Computed values

Formula	Symmetry	Case	lab value	Theory	Remark	Result
cubic CuCo	Pm-3m	-	-	LDA	-	electronic DOS in a window of about ±0.2 eV centered on the Fermi energy 0.853 states/eV per atom; average band velocity magnitude at EF 3.173 10⁵ m/s; degree of spin polarisation around EF -74.48 %; maximum atom-resolved spin moment 1.364 μB
rhombohedral ZnMgO2	R3m	-	-	r2SCAN	doubtful: it includes the strain energy of another functional's geometry	E_form -2.3 eV/atom
monoclinic GeSiO4	P2/m	-	-	PBEsol	-	V/N 9 A^3/atom
W2Mo2S7Se	Pm	-0.8% biaxial strain in the (001) plane	-	r²SCAN+D3(BJ)	-	first-shell S bond distance (max.) 2.407 Å; lattice strain perpendicular to the (001) planes 0.303 %
monoclinic Al2Mg2Ca	Cm	-	-	PBE	-	V/N 24 A^3/atom
InS	C2/m	-	InS (Pnnm): highest zone-centre phonon = 317.6 cm⁻¹ (single crystal, 300 K, Raman scattering)	PBE+D3(BJ)	without LO-TO splitting	ω_max(Γ) 290 cm-1
monoclinic Li4GeSiSe6	Cm	-	-	PET-OMat-S (machine-learned potential)	without LO-TO splitting	ω_max(Γ) 450 cm-1
Suzuki-type CdNa6Cl8	-	-	-	PBE	-	V/N 25 A^3/atom
Sn2ZrSSe5	-	ultrathin sheet, at the lattice parameters of TiSn2SSe5	-	PBE	doubtful	ionization energy 5.6 eV
rhombohedral Li2GeMoO6	R-3	-	-	PBEsol	-	theoretical lowest direct bandgap 2.572 eV
tetragonal potassium tetrafluorogallate (KGaF4)	I-4m2	-	-	PBE	-	me* 0.67 m₀
cubic SnCdAgMg	F-43m	-	-	PBE	-	electronic DOS in a window of about ±0.2 eV centered on the Fermi energy 0.473 states/eV per atom; average band velocity magnitude at EF 10.61 10⁵ m/s
trigonal SnCa3Cl8	P3m1	-	-	rev-vdW-DF2	-	E_form -2.2 eV/atom
TaN	P63mc	-	-	r2SCAN	-	elastic stiffness c33 550.1 GPa; elastic stiffness c44 57.03 GPa; VRH Poisson's ratio 0.364; longitudinal sound velocity vl (polycrystalline) 5.445 km s⁻¹; transverse sound velocity vt of the polycrystalline aggregate 2.515 km s⁻¹; Debye temperature from elastic constants 358.7 K
tetragonal Pb2BiKO6	I-42m	-	-	PBEsol	-	V/N 15 A^3/atom
orthorhombic LiNa5S6	Amm2	-	-	r2SCAN	-	V/N 21 A^3/atom